How well do first-principles methods describe Re3Se7Br7 (P31c)?

Volume
- calculated, r²SCAN+rVV10: 27.14 Å³/atom
- lab: 27.21 Å³/atom (diffraction)